Calculated properties

Formula & Space group & System & expt. & Functional & Result \\
\hline
CaFe2O4-type SrIn$_2$O$_4$ & - & -2% biaxial strain in the (010) plane & unstrained SrIn2O4 (Pnma): volume = 13.10 Å³/atom (diffraction) & PET-MAD-S 1.6+D3(BJ) (machine-learned potential) & volume 13 Å³/atom \\
KLi$_2$As (potassium lithium arsenide) & R3m, No. 160 & - & - & r²SCAN & electron effective mass 0.22 m_e \\